First-principles data

DFT (r2SCAN) gives Cu2MnZn (Fm-3m) a highest magnetic moment on any atom of 3.84 Bohr magnetons, a J_s of 0.90 T, a modulus of the electron spin polarization P(E_F) of 30 % and an energy by which FM order is favored over the best competing order of 72 meV per magnetic atom.

DFT (r2SCAN) predicts that Na6OsO6 (R-3) has a highest magnetic moment on any atom of 0.90 Bohr magnetons, a J_s of 0.00 T and an energy by which FM order is favored over the best competing order of -4 meV per magnetic atom.

DFT (r2SCAN) predicts that CuF6Rh (R-3) has a highest magnetic moment on any atom of 0.99 Bohr magnetons, a J_s of 0.25 T and an energy by which FM order is favored over the best competing order of 38 meV per magnetic atom.

DFT (r2SCAN) predicts that Fe2IrO8Tc (P2) has a highest magnetic moment on any atom of 3.66 Bohr magnetons, a J_s of 0.00 T, a modulus of the electron spin polarization P(E_F) of 100 % and an energy by which FM order is favored over the best competing order of -133 meV per magnetic atom.

DFT (r2SCAN) gives IrO4Pt (I41md) (remark: the magnetic order is undecided) a highest magnetic moment on any atom of 0.24 Bohr magnetons, a J_s of 0.10 T, a modulus of the electron spin polarization P(E_F) of 13 % and an energy by which FM order is favored over the best competing order of 0.3 meV per magnetic atom.

DFT (r2SCAN) predicts that InMnNaS3 (P63mc) has a highest magnetic moment on any atom of 4.12 Bohr magnetons, a J_s of 0.00 T and an energy by which FM order is favored over the best competing order of -133 meV per magnetic atom.

r2SCAN+U gives manganese tetrafluoride (Cmce) a highest magnetic moment on any atom of 2.35 Bohr magnetons, a J_s of 0.00 T and an energy by which FM order is favored over the best competing order of -10 meV per magnetic atom.

DFT (r2SCAN) predicts that GaLaMn (P4/nmm) has a highest magnetic moment on any atom of 3.96 Bohr magnetons, a J_s of 0.00 T, a modulus of the electron spin polarization P(E_F) of 0.0 % and an energy by which FM order is favored over the best competing order of -86.5 meV per magnetic atom.

Experimentally, RbCoCl3 (P63/mmc) has an ordered moment of 3.19 μB (for Co, give or take 0.14, the moment's component along c, at 1.5 K, by neutron diffraction, on a powder). r2SCAN+U gives hexagonal perovskite rubidium cobalt trichloride a highest magnetic moment on any atom of 2.67 Bohr magnetons, a J_s of 0.00 T and an energy by which FM order is favored over the best competing order of -7 meV per magnetic atom.

DFT (r2SCAN) predicts that Fe3Mo13Pt16 (Cmmm) has a highest magnetic moment on any atom of 3.22 Bohr magnetons, a J_s of 0.00 T, a modulus of the electron spin polarization P(E_F) of 0.0 % and an energy by which FM order is favored over the best competing order of -44 meV per magnetic atom.

r2SCAN+U gives CrF6Ti (Imma) a highest magnetic moment on any atom of 2.45 Bohr magnetons, a J_s of 0.34 T and an energy by which FM order is favored over the best competing order of 1 meV per magnetic atom.

DFT (r2SCAN) gives LiCrHfO4 (Imma) a highest magnetic moment on any atom of 2.40 Bohr magnetons, a J_s of 0.00 T and an energy by which FM order is favored over the best competing order of -27 meV per magnetic atom.

DFT (r2SCAN) gives Mn2Rh4SnGe (P4/nmm) a highest magnetic moment on any atom of 4.00 Bohr magnetons, a J_s of 1.01 T, a modulus of the electron spin polarization P(E_F) of 70 % and an energy by which FM order is favored over the best competing order of 11.1 meV per magnetic atom.

r2SCAN+rVV10 gives MnInCl3 (R-3) a highest magnetic moment on any atom of 4.43 Bohr magnetons, a J_s of 0.00 T and an energy by which FM order is favored over the best competing order of -1 meV per magnetic atom.

r2SCAN+U gives CaO4SrV (C2) a highest magnetic moment on any atom of 0.74 Bohr magnetons, a J_s of 0.00 T and an energy by which FM order is favored over the best competing order of -12 meV per magnetic atom.

As measured, GaMnPt (P63/mmc) has a saturation moment per atom of 1.1 μB (single crystal, 2 K, SQUID-VSM magnetometry). DFT (PBE) predicts that Ni2In-type GaMnPt has a highest magnetic moment on any atom of 3.61 Bohr magnetons, a J_s of 0.00 T, a modulus of the electron spin polarization P(E_F) of 0.0 % and an energy by which FM order is favored over the best competing order of -21 meV per magnetic atom.

r2SCAN+U predicts that Br6MoTl2 (C2/m) has a highest magnetic moment on any atom of 1.61 Bohr magnetons, a J_s of 0.00 T and an energy by which FM order is favored over the best competing order of -2 meV per magnetic atom.

r2SCAN+U predicts that FeLiO6Si2 (P-4) has a highest magnetic moment on any atom of 3.80 Bohr magnetons, a J_s of 0.00 T and an energy by which FM order is favored over the best competing order of -6 meV per magnetic atom.

DFT (r2SCAN) predicts that CoF8Ru (C2/m) has a highest magnetic moment on any atom of 1.68 Bohr magnetons and a J_s of 0.46 T.

DFT (PBE) gives Cl9Cu (R-3) a highest magnetic moment on any atom of 0.64 Bohr magnetons, a J_s of 0.00 T and an energy by which FM order is favored over the best competing order of -6.9 meV per magnetic atom.

DFT (r2SCAN) gives O4SiV2 (P-3m1) a highest magnetic moment on any atom of 2.31 Bohr magnetons, a J_s of 0.00 T and an energy by which FM order is favored over the best competing order of -165 meV per magnetic atom.

r2SCAN+U predicts that Co2GeLiO5 (P-1) has a highest magnetic moment on any atom of 2.59 Bohr magnetons, a J_s of 0.00 T and an energy by which FM order is favored over the best competing order of -27 meV per magnetic atom.

r2SCAN+rVV10 gives technetium hexafluoride (R-3m) a highest magnetic moment on any atom of 0.52 Bohr magnetons, a J_s of 0.00 T and an energy by which FM order is favored over the best competing order of -1 meV per magnetic atom.

r2SCAN+U+rVV10 predicts that CrTi2F9 (C2) has a highest magnetic moment on any atom of 2.37 Bohr magnetons, a J_s of 0.07 T and an energy by which FM order is favored over the best competing order of -19 meV per magnetic atom.

DFT (r2SCAN) predicts that GdPd2Pb (Fm-3m) (remark: the magnetic order is undecided) has a highest magnetic moment on any atom of 7.07 Bohr magnetons, a J_s of 0.00 T, a modulus of the electron spin polarization P(E_F) of 0.0 % and an energy by which FM order is favored over the best competing order of -3 meV per magnetic atom.

Experiment gives MnTiO3 (R-3) an ordered moment of 4.6 μB (for Mn, neutron diffraction). r2SCAN+U gives manganese(II) titanate (Pnma) a highest magnetic moment on any atom of 4.19 Bohr magnetons, a J_s of 0.00 T and an energy by which FM order is favored over the best competing order of -18 meV per magnetic atom.

r2SCAN+rVV10 predicts that Cs2TaBr4F2 (C2/m) has a highest magnetic moment on any atom of 0.33 Bohr magnetons, a J_s of 0.00 T and an energy by which FM order is favored over the best competing order of -4 meV per magnetic atom.

r2SCAN+rVV10 predicts that Tl2Cu2O3 (C2/m) has a highest magnetic moment on any atom of 0.52 Bohr magnetons, a J_s of 0.00 T and an energy by which FM order is favored over the best competing order of -102.5 meV per magnetic atom.

hybrid DFT (HSE06) predicts that H3KMn (P63/mmc) has a highest magnetic moment on any atom of 3.73 Bohr magnetons and a J_s of 0.00 T.

DFT (r2SCAN) predicts that copper manganite (I41/amd) has a highest magnetic moment on any atom of 2.98 Bohr magnetons, a J_s of 0.00 T, a modulus of the electron spin polarization P(E_F) of 0.0 % and an energy by which FM order is favored over the best competing order of -8 meV per magnetic atom.

r2SCAN+U gives CrLiO3V (C2) a highest magnetic moment on any atom of 2.40 Bohr magnetons, a J_s of 0.00 T and an energy by which FM order is favored over the best competing order of -187 meV per magnetic atom.

In experiments on EuTiO3 (I4/mcm), the saturation moment per atom is 1.346 μB (perovskite, slightly tetragonal at low temperature, powder, SQUID magnetometry). DFT (PBE) predicts that tetragonal ETO has a highest magnetic moment on any atom of 6.53 Bohr magnetons, a J_s of 0.00 T, a modulus of the electron spin polarization P(E_F) of 0.0 % and an energy by which FM order is favored over the best competing order of -8 meV per magnetic atom.